As measured, BiNbO4 (P-1) has a band gap of 3.36 eV (powder, diffuse reflectance). BiNbO4 (P2/c) was studied in HSE06, where its calculated direct band gap equals 3.358 eV and its hole conductivity effective mass (directional harmonic mean) equals 0.802 m_0.

tetragonal LiRbSe (P4/nmm, tetragonal) (+2.4% uniaxial strain along [100]) was studied in PBE0@PBE, where its calculated direct band gap equals 4.122 eV.

KAuCl4 (P21/c) was studied in r2SCAN, where its calculated direct band gap equals 1.628 eV.

Within HSE06+D3(BJ), monoclinic PdGeSe4 (P2/m, monoclinic) (remark: doubtful) is found to have a calculated direct band gap of 0.671 eV.

beta-Ge3N4 was studied in PBEsol+D3(BJ), where its calculated direct band gap equals 2.332 eV.

Within BEEF-vdW, rhombohedral Zn3Pb2S5 (R3m, rhombohedral) (at 3 GPa) is found to have a calculated direct band gap of 1.125 eV.

Mg3Cd2ZnTe6 (P-4m2) (+1% uniaxial strain along [001]) was studied in HSE06, where its calculated direct band gap equals 2.317 eV, its energy difference ΔE with respect to the unstrained lattice equals 0.243 meV per atom and its uniaxial stress σ (positive in tension) equals 0.268 GPa.

Within PBEsol, CaPb2Ti3O9 (Cmmm) (at 4.5 GPa) is found to have a calculated direct band gap of 1.861 eV.

Within HSE06+D3, C26H16O2 (P21/c) is found to have a calculated direct band gap of 2.639 eV.

monoclinic Li2Na2Rb2SbP (Pm, monoclinic) was studied in HSE06, where its calculated direct band gap equals 1.438 eV and its median energy of optical excitations equals 3.483 eV.

Within M08-SO, AgTaO3 (C2/m) is found to have a calculated direct band gap of 6.505 eV.

Within v2-sregTM, orthorhombic Al2MgTe4 (Ama2, orthorhombic) is found to have a calculated direct band gap of 1.304 eV.

InAlPAs (Pmm2) (+3% uniaxial strain along [001], other dimensions held) was studied in GW (G0W0 from LDA), where its calculated direct band gap equals 1.211 eV.

Within DD-r2SCANH, trigonal AlGa7Se5S3 (P3m1, trigonal) is found to have a calculated direct band gap of 2.593 eV.

Within HSE06+D3, monoclinic C24H14N2O2Se2 (P21/c, monoclinic) is found to have a calculated direct band gap of 1.638 eV.

Within HSE06+D3, tetragonal PdN2F14 (I4/m, tetragonal) (+3% biaxial strain in the (001) plane) is found to have a calculated direct band gap of 4.732 eV, an energy difference ΔE with respect to the unstrained lattice of 0.720 meV per atom and a mean in-plane stress σ∥ (positive = tensile) of 0.610 GPa.

orthorhombic Sc4BaO7 (Pmmn, orthorhombic) was studied in mBJ, where its calculated direct band gap equals 5.723 eV.

Within rVV10, monoclinic C22H12S2 (P21, monoclinic) (at 2 GPa) is found to have a calculated direct band gap of 1.377 eV.

Within r2SCAN+D4, cubic SiCl4 (I-43m, cubic) (at 1.5 GPa) is found to have a calculated direct band gap of 6.359 eV.

Experiment gives unstrained Be2KBO3F2 (R32) an optical gap of 9.7 eV (7 K, lowest). Within PBEsol, rhombohedral Be2KBO3F2 (R-3c, rhombohedral) (+4.5% shear strain between [11-20] and [0001]) is found to have a calculated direct band gap of 6.132 eV.

tetragonal MgC2 (P42/mnm, tetragonal) (-0.75% biaxial strain in the (110) plane) was studied in HSE06, where its calculated direct band gap equals 3.961 eV, its energy difference ΔE with respect to the unstrained lattice equals 1.001 meV per atom and its mean in-plane stress σ∥ (positive = tensile) equals -1.599 GPa.

In experiments on unstrained YN (Fm-3m), the smallest direct gap is 1.45 eV (powder, optical absorption edge). Within GW (G0W0 from r2SCAN), rock-salt YN (-0.5% biaxial strain in the (111) plane) is found to have a calculated direct band gap of 1.228 eV.

Within HSE06, tetragonal WZnCa2O6 (I4/m, tetragonal) is found to have a calculated direct band gap of 4.548 eV and a median energy of optical excitations of 9.095 eV.

Experiment gives C30H12O4 (P-1) an optical gap of 2.2 eV (film, UV-vis absorption onset). Within DSH, triclinic C30H12O4 (P-1, triclinic) (at 6 GPa) is found to have a calculated direct band gap of 2.106 eV.